First-principles data

## Mn2Zn5Ga (Pbam), In substituting for Ga, 1 in 4
DFT-r2SCAN results
density of states within about 0.4 eV of the Fermi level: 0.388 states/eV per atom
spin polarisation near the Fermi level: -35.22 %
net spin moment of the cell: 25.31 μB
largest spin moment on one atom: 3.578 μB

## AsS (#12), Sb replacing S, sublattice concentration 1/24
HSE06+D3(BJ) results
density of states within about 0.4 eV of the Fermi level: 0.066 states/eV per atom

## Ba3Mg2In7 (C2/m), neutral Mg vacancy, 36-atom cell
DFT-PBEsol results
density of states within about 0.4 eV of the Fermi level: 0.480 states/eV per atom

## Pd$_5$AuAs (palladium gold arsenide) (#123), neutral Au-site vacancy, 28 atoms per supercell
DFT-PBEsol results
density of states within about 0.4 eV of the Fermi level: 0.649 states/eV per atom

## LaPtAs (lanthanum platinum arsenide) (#194)
DFT-PBEsol results
density of states within about 0.4 eV of the Fermi level: 0.350 states/eV per atom

## Ni$_2$B (nickel boride) (#140), Ge replacing Ni, sublattice concentration 1/16
DFT-r2SCAN results
density of states within about 0.4 eV of the Fermi level: 0.505 states/eV per atom

## L12 Fe3Ga (Pm-3m)
DFT (LDA) results
density of states within about 0.4 eV of the Fermi level: 0.834 states/eV per atom
spin polarisation near the Fermi level: -13.05 %
largest spin moment on one atom: 2.215 μB
expt.: Fe3Ga (Fm-3m): ordered moment = 2.5 μB (for Fe)

## Ti-Al compound Ti$_4$Al$_5$ (#139), neutral Al-site vacancy (next to 6 Al and 6 Ti), 27 atoms per supercell
DFT-PBEsol results
density of states within about 0.4 eV of the Fermi level: 0.794 states/eV per atom

## Ru$_4$Y$_2$BCP$_2$ (#12)
DFT-PBEsol results
density of states within about 0.4 eV of the Fermi level: 0.438 states/eV per atom
shear modulus (Hill average): 81.38 GPa
Young's modulus (Hill average): 215.6 GPa
highest zone-centre vibration of the computed cell: 906.1 cm⁻¹
energy of mixing from YRu2CP and YRu2BP in the Cmcm structure: -1.303 meV/atom
Poisson's ratio (Hill average): 0.324

## La$_7$Ir$_2$Te$_2$ (lanthanum iridium telluride) (#44), neutral antisite Te on the Ir sublattice, 33 atoms per supercell
DFT-r2SCAN results
density of states within about 0.4 eV of the Fermi level: 0.976 states/eV per atom

## MgNi2O4 (C2/m)
DFT-r2SCAN results
density of states within about 0.4 eV of the Fermi level: 0.203 states/eV per atom
spin polarisation near the Fermi level: 99.95 %
largest spin moment on one atom: 0.914 μB

## Pd-Sn compound Pd$_2$Sn (#62), Li replacing Sn, sublattice concentration 1/8
DFT-PBEsol results
density of states within about 0.4 eV of the Fermi level: 0.314 states/eV per atom